Simulation summary

crystal & space group & case & functional & remark & result & experiment \\
\hline
trimagnesium dinitride & #194 & - & vdW-DF3-opt2 & - & theoretical minimum vertical band gap 1.455 eV & Mg3N2 (Ia-3): band gap = 2.8 eV \\
hafnium germanate & #141 & - & mBEEF & - & E$_{form}$ -2.8 eV atom⁻¹ & - \\
copper(II) sulphide & #216 & - & WC & without LO-TO splitting & highest Γ-point phonon frequency 293 cm⁻¹ & CuS (hexagonal covellite, P63/mmc): highest zone-centre phonon = 474.6 cm⁻¹ (powder, nanostructure, Raman spectroscopy) \\
MoGe$_2$C$_3$ & #156 & - & HSE06 hybrid DFT & - & compression modulus 207 GPa & - \\
AgNi$_2$VS$_4$ & #111 & ε_[110] = +2.4%, uniaxial & HSE06 hybrid DFT & - & total magnetic moment per atom 0.2 Bohr magnetons per atom & - \\
Ga$_2$AlSb$_3$ & #21 & - & r2SCAN meta-GGA & without LO-TO splitting & highest Γ-point phonon frequency 320 cm⁻¹ & - \\
SrLuZn$_2$Ga$_2$ & #164 & - & SevenNet-l3i5 (machine-learned potential) & - & C$_{44}$ 20.71 GPa; Poisson's ratio (Voigt–Reuss–Hill average) 0.311; longitudinal wave velocity of the polycrystalline aggregate 3.590 km/s; polycrystalline shear wave velocity 1.879 km/s; Debye temperature from elastic wave velocities 222.7 K & - \\
Cd$_2$AuZn$_3$ & #166 & - & r2SCAN meta-GGA & - & theoretical bandgap 0.0 eV & - \\